Computed values

compound; space group; case; functional; remark; result; measured
Cs2HgClBr3; Immm; -; PET-OMAD-S (machine-learned potential); -; lowest optical phonon at the zone centre (negative if imaginary) 29.61 cm⁻¹; -
MgPbSn2Te4; P2/m; -; rev-vdW-DF2; -; formation energy -0.44 eV per atom; -
hexagonal FrInTe2; No. 194; -; PET-MAD-S 1.6 (machine-learned potential); -; volume 38.3 Å³ per atom; -
tetragonal GaNiTi; No. 107; -; MACE-MPA-0 (machine-learned potential); without LO-TO splitting; highest zone-center phonon 222 cm⁻¹; -
hexagonal NbTe2; No. 194; -; SevenNet-0 (machine-learned potential); doubtful: it includes the strain energy of another functional's geometry; formation energy -0.48 eV per atom; -
InSn; P-1; -; HSE06; -; theoretical band gap 0.00 eV; InSn (phase not stated): band gap = 0 eV (a metal, no gap)
cubic HfRh2Zn; No. 225; -; r²SCAN; -; formation energy -0.90 eV per atom; -
AgAlSeTe; Cc; -; LAK; -; volume 29.0 Å³ per atom; -
PtAg3; Pm-3m; +2% uniaxial strain along [001]; LDA; without LO-TO splitting; highest zone-center phonon 197 cm⁻¹; -
rhombohedral AlInN4Sc2; No. 166; (0001) biaxial strain, ε = +1.5%; r²SCAN; -; volume 11.2 Å³ per atom; -
tetragonal AgAu2Mg2Y2Zn; No. 115; -; HSE06; -; formation energy -0.57 eV per atom; -
wurtzite CdSe; P63mc; -; Stillinger-Weber (force field); -; volume 27.7 Å³ per atom; volume = 28.05 Å³/atom (diffraction)
BSe; Fmm2; -; TASK; -; theoretical smallest direct gap 3.678 eV; -
orthorhombic NSc2Ti; No. 71; using the Sc2ZrN cell parameters; r²SCAN; -; theoretical band gap 0.00 eV; -
rhombohedral GaRuSr2; No. 160; (0001) biaxial strain, ε = +1.5%; PBEsol; -; lowest optical phonon at the zone centre (negative if imaginary) 74.12 cm⁻¹; -
AlBP2; Pmn21; +2.25% uniaxial strain along [100]; PBEsol; -; volume 15.8 Å³ per atom; -
rhombohedral GaNZr2; No. 166; -; PET-OMat-S (machine-learned potential); without LO-TO splitting; highest zone-center phonon 502 cm⁻¹; -
orthorhombic AlMgRu; No. 47; -; HISS; -; "longitudinal speed of sound in a polycrystal 6.265 km/s; transverse speed of sound in a polycrystal 3.511 km/s; elastic Debye temperature 443.0 K"; -
Zn5NiO6; C2/m; +1.5% shear strain between [100] and [010]; HSE06; -; lowest optical phonon at the zone centre (negative if imaginary) 136.7 cm⁻¹; -
trigonal Br6HfRu; No. 162; -; TM; doubtful; hole mass (harmonic mean over directions) 8.243 m_e; -
CaHf2Pt3; P4/mmm; -; HSE12s+SOC; -; theoretical band gap 0.00 eV; -
trigonal GeS2Se6Sn3; No. 156; (0001) biaxial strain, ε = +1.6%; MACE-MPA-0+D3(BJ) (machine-learned potential); without LO-TO splitting; highest zone-center phonon 299 cm⁻¹; -
tetragonal B2NRh2Sr; No. 139; -; PBEsol; -; bulk modulus 192 GPa; -
tetragonal InZn5; No. 123; -; PET-OMAD-S (machine-learned potential); -; formation energy 0.07 eV per atom; -